Calculated properties

In experiments on GeO4Zn2 (R-3), the static permittivity is 7.02 (polycrystal, infrared dispersion analysis). PBEsol gives cubic spinel GeO4Zn2 a static dielectric constant κ of 12.8.